Calculated properties

We ran HSE12 on ErCoAg in Imma (remark: doubtful) and found that its average volume per atom is 20 Å³/atom.
When LiScAlBiO6 in R3 (+1.5% [1-100] uniaxial strain) is calculated with AM05, the average volume per atom is 11 Å³/atom.
When Mg2Cd2SeS3 in P1 is calculated with PBEsol, the average volume per atom is 23 Å³/atom.
We ran r2SCAN on TiBC in P63/mmc and found that its average volume per atom is 8 Å³/atom.
We ran TM on HfZr2CN2 in Imm2 and found that its average volume per atom is 12 Å³/atom.
We ran HSEsol on MgZrRh in P4/nmm and found that its average volume per atom is 18 Å³/atom.
We ran BEEF-vdW on Cu4ZnAl in C2/m (-1.5% biaxial strain parallel to (100)) and found that its average volume per atom is 13 Å³/atom.
We ran PBEsol on MoNi4 in I4/m and found that its average volume per atom is 11 Å³/atom. Experimentally, it has a volume of 11.66 Å³/atom (diffraction).
When tetragonal AgInSe2 (+0.5% biaxial strain parallel to (110)) is calculated with PET-OMat-S (machine-learned potential), the average volume per atom is 29 Å³/atom. Experiment gives unstrained AgInSe2 (I-42d) a volume of 27.00 Å³/atom (diffraction).
When CuPO2 in I-42d is calculated with HISS (remark: doubtful: it relaxed to a cell whose proportions differ from the given one's by over 8%), the average volume per atom is 12 Å³/atom.
When Zr3Zn2In in P4/mmm is calculated with PBEsol, the average volume per atom is 19 Å³/atom.
We ran MACE-MPA-0 (machine-learned potential) on MgZnS2 in R3m and found that its average volume per atom is 22 Å³/atom.
We ran SCAN on Mg3PCl3 in Pm and found that its average volume per atom is 27 Å³/atom.
We ran HSE06 on CaMgLaAg in P4mm and found that its average volume per atom is 29 Å³/atom.
When Sc2GaP in R-3m is calculated with PET-MAD-S 1.6 (machine-learned potential), the average volume per atom is 20 Å³/atom.
When InAl2NAs2 in Cm is calculated with SevenNet-0 (machine-learned potential) (remark: doubtful: it relaxed to a cell whose proportions differ from the given one's by over 8%), the average volume per atom is 20 Å³/atom.